DFT-r2SCAN run on FeNi (C2/m, #12) finished: atomic volume = 11.2 Å3/atom [experimental value: FeNi (P4/mmm): volume = 11.49 Å³/atom (diffraction)]
DFT-r2SCAN run on ZrTi2Al2 (P4/mbm, #127) finished: ΔE_f = -0.36 eV/atom
DFT-r2SCAN run on Ba2CoZn4 (I4/mmm) finished: ΔE_f = -0.06 eV/atom
r2SCAN+rVV10 run on BaYNiSe3 (Cmcm, #63) finished: mean Bader charge on barium atoms = 1.44 e, mean Bader charge on yttrium atoms = 1.92 e, mean Bader charge on nickel atoms = 0.31 e, mean Bader charge on selenium atoms = -1.22 e
r2SCAN+rVV10 run on TaSe2 (Pm) finished: conduction-band effective mass = 1.60 m₀
DFT-HSE06 run on RbEuPO4 (Pnma, #62) finished: calculated E_g^dir = 3.58 eV
DFT-r2SCAN run on Fe4ZnGa11 (P2/m, #10) finished: largest sphere-integrated spin magnetisation = 1.22 μB
DFT-r2SCAN run on HgH2P4O12 (P21/c, #14) finished: mean Bader charge on mercury atoms = 1.37 e, mean Bader charge on hydrogen atoms = 0.69 e, mean Bader charge on phosphorus atoms = 3.88 e, mean Bader charge on oxygen atoms = -1.52 e